MACE-MPA-0 (machine-learned potential) run on Sr2TiRuO6 [P4/mcc] finished: ΔEf = -2.61 eV per atom
rev-vdW-DF2 run on BiSbO4 [Cmmm], +1.6% (001) biaxial strain finished: cell volume per atom = 14.9 Å³/atom [experimental value: unstrained BiSbO4 (C2/c): volume = 12.86 Å³/atom (293 K, diffraction)]
PET-OMat-S (machine-learned potential) run on HfZr2NbO8 [P-4m2], -3% (110) biaxial strain finished: strain-induced change in total energy = 25.10 meV/atom, avg. in-plane stress (+ = tension) = -12.93 GPa
HSE06 run on alpha-PbO2-type SnO2 finished: theoretical band gap = 3.02 eV [experimental value: SnO2 (Pbcn): band gap = 3.74 eV (film, optical transmission)]
r2SCAN run on MgP2SnS6, sheet finished: ionization potential = 5.88 eV
GW (G0W0 from PBE) run on Mg2ZrTiS6 [R3] finished: theoretical Eg^dir = 2.450 eV
PBEsol+D3(BJ)-ATM run on Mg2TlCd [F-43m] finished: electronic density of states near the Fermi level (within about 0.2 eV) = 0.442 states/eV per atom
MACE-MPA-0+D3(BJ) (machine-learned potential) run on HfTiS4 [P-3m1] finished: lowest Γ-point phonon frequency excluding acoustic modes (imaginary reported as negative) = 29.02 cm-1
PET-OMat-S (machine-learned potential) run on InGa3Al2N6 [Cm] finished: cell volume per atom = 12.0 Å³/atom
PET-OMAD-S (machine-learned potential) run on CSi5 [Imm2] finished: cell volume per atom = 16.2 Å³/atom
PBEsol+D3 run on In2Ga2SSe3 [P3m1], -3% uniaxial strain along [11-20], other dimensions held finished: strain-induced change in total energy = 6.011 meV/atom, uniaxial stress (+ tensile, − compressive) = -2.618 GPa
PBEsol run on Na6CdI8 [Fm-3m] finished: cell volume per atom = 34.5 Å³/atom
PBEsol0 run on ScInO3 [R32], -4.5% (0001) biaxial strain finished: theoretical Eg^dir = 5.617 eV
PBE+D3 run on Na2Se3 [Cmc21] finished: cell volume per atom = 24.0 Å³/atom
PBE run on Ge2SnTiO6 [Pmm2] finished: cell volume per atom = 13.9 Å³/atom
PET-OMat-S (machine-learned potential) run on GeSi2N4 [P2_1/m] finished: cell volume per atom = 11.3 Å³/atom